Crystal; Space group; Theory; Result; experiment
SrBaS2; R-3m, No. 166; HSEsol; "theoretical least direct gap 3.36 eV; density 4.11 g/cm³; energy above competing phases 13 meV/atom"; -
Ag2PdBr6; P-31m; HSE06; theoretical least direct gap 0.94 eV; -
TlC4Cl; P1, No. 1; HSE06; theoretical least direct gap 0.34 eV; -
AlLiH4; I4_1/a, No. 88; HSE06; theoretical least direct gap 5.08 eV; -
VCd2BiO6; Cmc2_1, No. 36; HSE06; theoretical least direct gap 3.55 eV; band gap 2.78 eV (powder, 295 K, diffuse reflectance)
CoCs2O3; C2/m, No. 12; r2SCAN+U; theoretical least direct gap 1.60 eV; -
MgVO2; I41/amd; r2SCAN+U; theoretical least direct gap 2.97 eV; -
RuSiAt; P2_1/c, No. 14; r2SCAN; theoretical least direct gap 0.91 eV; -
Bi2O3; P-3m1; HSE06; theoretical least direct gap 2.43 eV; Bi2O3 (β, tetragonal, P-421c): band gap 2.58 eV
Cs2Na2ZrTe4; C222; HSE06; theoretical least direct gap 2.51 eV; -
La3AlO6; Cmc21; HSE06; "theoretical least direct gap 5.89 eV; density 5.79 g/cm³; energy above competing phases 20 meV/atom"; -
LiBO2; P21; r2SCANh; "theoretical least direct gap 6.94 eV; density 2.22 g/cm³; energy above competing phases 26 meV/atom"; LiBO2 (P21/c): optical gap 7.56 eV (vacuum-UV transmission cutoff), density 2.18 g/cm³
Be2CaP2; P-3m1, No. 164; HSE06; theoretical least direct gap 2.19 eV; -
MnZn4O2N3; P1, No. 1; HSE06; theoretical least direct gap 2.23 eV; -
α-MoMnO4; -; r2SCAN; theoretical least direct gap 2.12 eV; -
K2SeS2; Cmc2_1, No. 36; HSE06; theoretical least direct gap 2.01 eV; -
YSr2N2Cl; R-3m, No. 166; r2SCAN; theoretical least direct gap 1.93 eV; -
AlInMnSe4; I-4, No. 82; HSE06; theoretical least direct gap 2.52 eV; -
CdNa2Ge2S6; Cc, No. 9; r2SCANh; "theoretical least direct gap 3.47 eV; density 3.08 g/cm³; energy above competing phases -3 meV/atom"; density 3.121 g/cm³ (monoclinic, calculated from X-ray cell)
CrAlTlF7; Cmcm, No. 63; HSE06; theoretical least direct gap 5.16 eV; -
KSrCuMoO6; F-43m; r2SCAN; theoretical least direct gap 0.84 eV; -
CuTl3BrCl4; C2/c, No. 15; r2SCAN+rVV10; theoretical least direct gap 0.47 eV; -
Ni9O10; P-1, No. 2; r2SCAN+U; theoretical least direct gap 0.50 eV; -
Bi2SnTe4; R-3m; HSEsol; "theoretical least direct gap 0.64 eV; density 7.59 g/cm³; energy above competing phases 0 meV/atom"; density 7.49 g/cm³ (trigonal, calculated from lattice parameters)